Simulation summary

Compound	Space group	System	Method	Volume [Å³/atom]	experiment
calcite-type InBO3	-	-1.5% biaxial strain in the (0001) plane	GGA-PBE	10.9	unstrained InBO3 (R-3c): volume = 10.36 Å³/atom (296 K, diffraction)
GaTe	P63/mmc	-	DFT-LDA	29.1	GaTe (C2/m): volume = 29.94 Å³/atom (diffraction)
Ba2Si3Ge	Imm2	+3% uniaxial strain along [010]	optB88-vdW	27.5	-
Pb4SeTe3	R-3m	-1.2% biaxial strain in the (0001) plane	CHGNet 0.3.0 (machine-learned potential)	34.0	-
cubic ZrBaO3	-	at 4.5 GPa	rigid-ion Morse (force field)	14.4	ZrBaO3 (Pm-3m) at ambient pressure: volume = 14.73 Å³/atom (diffraction)
Pb3Si	P-4m2	-	r²SCAN	35.7	-
ZnMgO2	R-3m	-	AM05	9.6	-
Zr2ScNaO6	I-42m	-	MACE-MPA-0 (machine-learned potential)	13.1	-
RbK5S6	Amm2	-3% biaxial strain in the (100) plane	PET-MAD-S 1.6 (machine-learned potential)	30.2	-
WTa	P2/m	+0.5% uniaxial strain along [100]	EAM (force field)	16.9	-
Sn2SeTe	P4/mmm	-	MACE-MPA-0 (machine-learned potential)	30.3	-
AgI	Pm-3m	-	MS2	26.9	AgI (P6mm): volume = 34.45 Å³/atom (diffraction)
Al2GaAsSb2	P3m1	-2.25% biaxial strain in the (0001) plane	GGA-PBE	26.9	-
MoWN2	P3m1	+1% biaxial strain in the (0001) plane	DFT-LDA	9.9	-
In5PAs2Sb2	R3m	-	PET-OMat-S (machine-learned potential)	31.7	-
LiInCl4	R-3m	-	GGA-PBE	23.6	-